Ga₃PAs₂ [P3m1, #156] was studied in PBE, where its formation energy equals -0.36 eV per atom.
Within PBEsol, In₂GaAlS₅O [Cm, #8] is found to have a mean electron effective mass of 0.18 electron masses.
PdAg2Cu3Sn2 [Pm] (-2.4% uniaxial strain along [100], other dimensions held) was studied in PBE (remark: doubtful), where its energy relative to the unstrained cell equals 4.113 meV/atom.
Within PBEsol, ZnPb3 [Fm-3m] is found to have a volume of 26.8 Å³ per atom.
Ca2TiSiO6 [Fm-3m] (+3% biaxial strain in the (001) plane) was studied in r2SCAN+D3(BJ), where its calculated band gap equals 2.67 eV.
Within r2SCAN, FeS [P63/mmc] is found to have a calculated band gap of 0.00 eV. Experimentally, FeS (hexagonal troilite, P-62c) has a band gap of 0.04 eV.
MnIrB₂P₂ [P1, #1] (at 4 GPa) was studied in PET-OMat-S (machine-learned potential) (remark: doubtful: this method may have relaxed the cell to another structure than the given one), where its volume equals 11.1 Å³ per atom.
CoPt3Ni4Si8 [Cm] (-1% uniaxial strain along [001]) was studied in PBEsol, where its longest distance from Pt to its first shell of neighbours equals 2.859 Å and its mean transverse strain equals 0.327 %.
Within PBE+D3(BJ), W2TaReS8 [P-6m2] (+2% uniaxial strain along [11-20]) is found to have a volume of 17.9 Å³ per atom.
AuIn [P4/mmm, #123] (+2% uniaxial strain along [001]) was studied in MACE-MPA-0 (machine-learned potential), where its energy relative to the unstrained cell equals 0.209 meV/atom and its uniaxial stress, positive in tension equals 0.116 GPa.
Within HSE06@PBE, kalsilite (KAlSiO₄) [P6₃, #173] (-3% biaxial strain in the (11-20) plane) is found to have a calculated smallest direct gap of 6.440 eV.
CsPbBrCl₂ perovskite [P4/mmm, #123] (+0.75% uniaxial strain along [001]) was studied in PBE, where its energy relative to the unstrained cell equals 0.233 meV/atom, its uniaxial stress, positive in tension equals 0.309 GPa and its hole mass (harmonic mean over directions) equals 0.196 m_e.
Within LDA, SnGe₂Se₂Te [P3m1, #156] is found to have a calculated band gap of 0.36 eV.
Within LDA, tetragonal HfO₂ (at 3 GPa) is found to have a lattice constant a of 3.515 Å, a lattice constant c of 5.044 Å, a density of 11.22 g/cm³, a mean distance to the nearest neighbour of 2.050 Å, a shortest distance from O to its first shell of neighbours of 2.050 Å and a longest distance from O to its first shell of neighbours of 2.522 Å. Experimentally, HfO2 (phase not stated) at ambient pressure has a density of 10.1 g/cm³.
6R-CaSi2 [R-3m] was studied in PBEsol, where its formation energy equals -0.43 eV per atom. When CaSi2 (R-3m) is measured, the formation enthalpy is -151 kJ/mol.
Within PBEsol, Co₂HfSi₂ [I4/mmm, #139] (+1.6% uniaxial strain along [001]) (remark: without LO-TO splitting) is found to have a highest zone-center phonon frequency of 520 cm⁻¹.
Within r2SCAN, Ni₂Cu₃Al₃ [C2/m, #12] is found to have a density of 6.607 g/cm³, a mean distance to the nearest neighbour of 2.408 Å, a lattice constant a of 8.546 Å, a lattice constant b of 3.940 Å, a lattice constant c of 6.233 Å and a β of the conventional cell of 111.3 °.
monoclinic Ga₂O₃ (+3% biaxial strain in the (100) plane) was studied in PBE+D3(BJ), where its calculated smallest direct gap equals 2.085 eV. As measured, unstrained Ga2O3 (β, C2/m) has a smallest direct gap of 4.9 eV (ARPES).
Hf₆CN₅ [C2/m, #12] was studied in PBEsol, where its density equals 13.90 g/cm³, its mean distance to the nearest neighbour equals 2.242 Å, its lattice constant a equals 5.523 Å, its lattice constant b equals 9.569 Å, its lattice constant c equals 5.529 Å and its β of the conventional cell equals 109.5 °.
hexagonal diamond Si [P63/mmc] (-1% biaxial strain in the (10-10) plane) was studied in GW (G₀W₀@LDA), where its calculated smallest direct gap equals 1.438 eV. Experimentally, unstrained Si (Fd-3m) has a smallest direct gap of 3.5 eV (approximate value).
Within PBE, rhombohedral Sb [R3̄m, #166] (+3.6% biaxial strain in the (0001) plane, other dimensions held) is found to have an energy relative to the unstrained cell of 26.85 meV/atom and a mean in-plane stress, positive in tension of 3.499 GPa.
Within PBE, GaAlN₂ [P3m1, #156] (-1.6% biaxial strain in the (0001) plane) is found to have a lattice constant a of 3.121 Å, a lattice constant c of 5.181 Å, a density of 4.739 g/cm³, a mean distance to the nearest neighbour of 1.909 Å, a shortest distance from Al to its first shell of neighbours of 1.899 Å and a longest distance from Al to its first shell of neighbours of 1.902 Å.
Ta₅Nb₅Si₆ [I4̄, #82] was studied in AM05, where its density of states within about 0.4 eV of the Fermi level equals 0.396 states/eV per atom.
Within HSEsol, Ba₃ZrTi₂O₉ [Pmm2, #25] is found to have a calculated smallest direct gap of 3.949 eV.